r2SCAN meta-GGA run on Ca2Ga9Rh3 in C2/c, #15 finished: calculated density = 7.20 g cm⁻³, decomposition energy (negative if stable) = -34 meV per atom, crystal binding energy relative to isolated atoms = 3.94 eV atom⁻¹, Fermi-level density of states = 0.35 per eV per atom
r2SCAN meta-GGA run on SbScZr2 in Cmcm, #63 finished: calculated density = 6.17 g cm⁻³, decomposition energy (negative if stable) = 0 meV per atom, crystal binding energy relative to isolated atoms = 5.12 eV atom⁻¹, Fermi-level density of states = 0.89 per eV per atom
r2SCAN+rVV10 run on Bi2MgO5 in Pbca, #61 finished: atomic volume = 14 Å3/atom
r2SCAN meta-GGA run on Ir3Pt3Zr10 in P-62m, #189 finished: incompressibility = 165 GPa
r2SCANh run on AsBiCoO5 in P-1, #2 finished: E_form = -1.4 eV atom⁻¹
r2SCAN meta-GGA run on BF5Mg in C2/c, #15 finished: total magnetic moment per atom = 0.0 μ_B/atom
r2SCAN meta-GGA run on C4N3Zr8 in R-3m, #166 finished: specific surface energy of the easiest face in its most favourable termination = 1.69 J/m^2, work function of the most stable termination of the lowest-energy surface = 3.22 eV
r2SCAN meta-GGA run on Eu3OPb in Pm-3m, #221 finished: total magnetic moment per atom = 4.2 μ_B/atom
r2SCAN meta-GGA run on V4C in I41/amd, interstitial Ne finished: E_b of one added Ne atom = -5.61 eV, relaxation volume of one Ne interstitial = 9.6 Å3, change in total magnetic moment of the cell on adding one Ne atom = 0.00 μ_B
HSE06 hybrid DFT run on In2Li2S6Si in Cc, #9 finished: calculated minimum direct band gap = 3.24 eV, calculated electronic band gap E_g with SOC included = 3.24 eV; vs measured: band gap = 3.61 eV (powder)
r2SCAN+U+rVV10 run on tungsten pentoxide in P2/m, #10 finished: E_form = -2.1 eV atom⁻¹; vs measured: W2O5 (phase not stated): formation enthalpy = -1419.2 kJ/mol
RPBE run on ZnAlAsSe in R3m, (11-20) surface (remark: relaxed again to a volume 10% larger than its try's) finished: RPBE adsorption energy of H = 0.69 eV
r2SCAN+rVV10 run on Hf3Li4S8 in R-3m, #166 finished: vertical energy gap from the conduction band edge to the next band up = 0.00 eV, smallest separation ΔE_min to the next band for near-edge hole states = 0.00 eV, effective hole mass m_h* along the direction of smallest mass = 0.56 mₑ, hole effective mass in the heaviest direction = 6.31 mₑ, energy separation between the VBM and the opposite-spin valence band edge = 0.00 eV, VB1–VB2 splitting at the VBM = 0.00 eV
a fit to the RPA's screening (on r2SCAN's bands) run on Cd4Ga2HgSe8 in I-4m2, #119 finished: reciprocal screening length = 1.19 Å⁻¹
HSE06 hybrid DFT run on Tm2GeS in R-3m (remark: 4f levels left out) finished: calculated electronic band gap = 0.0 eV
HSE06 hybrid DFT run on BaCu3S3 in Cmcm, #63 finished: calculated density = 5.09 g cm⁻³, decomposition energy (negative if stable) = 59 meV per atom